{"compound": "Sn2Si", "space_group": "Imma, no. 74", "method": "WC", "density of states within about 0.2 eV of the Fermi level [states/eV per atom]": 0.100}
{"compound": "AlWMo", "space_group": "I4mm, no. 107", "method": "GGA-PBE", "density of states within about 0.2 eV of the Fermi level [states/eV per atom]": 0.766, "mean Fermi velocity [10⁵ m/s]": 3.546}
{"compound": "hexagonal Co2Ge", "method": "SCAN", "density of states within about 0.2 eV of the Fermi level [states/eV per atom]": 0.841}
{"compound": "ReSSe", "space_group": "R3m, no. 160", "method": "GGA-PBE", "density of states within about 0.2 eV of the Fermi level [states/eV per atom]": 0.680, "mean Fermi velocity [10⁵ m/s]": 3.568}
{"compound": "LuY", "space_group": "Pm-3m", "method": "WC", "density of states within about 0.2 eV of the Fermi level [states/eV per atom]": 2.058, "mean Fermi velocity [10⁵ m/s]": 2.716}
{"compound": "TiBiFe2O6", "space_group": "R3", "system": "-3% biaxial strain in the (11-20) plane, other dimensions held", "method": "GGA-PBEsol", "density of states within about 0.2 eV of the Fermi level [states/eV per atom]": 0.737, "largest spin moment on one atom [μB]": 3.390, "mean in-plane stress, positive in tension [GPa]": -10.76}
{"compound": "Mo3Mn3IrPt", "space_group": "Pm, no. 6", "system": "+4.5% biaxial strain in the (001) plane", "method": "vdW-DF-C09", "density of states within about 0.2 eV of the Fermi level [states/eV per atom]": 1.162}
{"compound": "NiFe", "space_group": "R-3m, no. 166", "system": "+1.6% biaxial strain in the (0001) plane, other dimensions held", "method": "GGA-PBE", "density of states within about 0.2 eV of the Fermi level [states/eV per atom]": 0.987, "mean Fermi velocity [10⁵ m/s]": 3.262, "spin polarisation near the Fermi level [%]": -66.60, "largest spin moment on one atom [μB]": 2.622, "mean in-plane stress, positive in tension [GPa]": 6.185, "observed": "unstrained NiFe (alloy, Fm-3m): ordered moment = 2.6 μB (for Fe, neutron diffuse scattering)"}
{"compound": "InBGe", "space_group": "P63/mmc, no. 194", "method": "r2SCAN+SOC", "remark": "doubtful", "density of states within about 0.2 eV of the Fermi level [states/eV per atom]": 0.185}
{"compound": "LiMnAs", "space_group": "P4/nmm, no. 129", "system": "+2% uniaxial strain along [110]", "method": "GGA-PBE", "density of states within about 0.2 eV of the Fermi level [states/eV per atom]": 0.471, "spin polarisation near the Fermi level [%]": 0.15, "largest spin moment on one atom [μB]": 1.956, "observed": "unstrained LiMnAs (tetragonal, antiferromagnetic, P4/nmm): ordered moment = 3.72 μB (for Mn, 1.6 K, neutron powder diffraction)"}
{"compound": "LaAlGe", "space_group": "I41md, no. 109", "system": "+1.5% uniaxial strain along [110]", "method": "RPBE+D3", "density of states within about 0.2 eV of the Fermi level [states/eV per atom]": 0.255}
{"compound": "HfNbSe4", "space_group": "R-3m, no. 166", "system": "at 6 GPa", "method": "DFT-LDA", "density of states within about 0.2 eV of the Fermi level [states/eV per atom]": 0.698}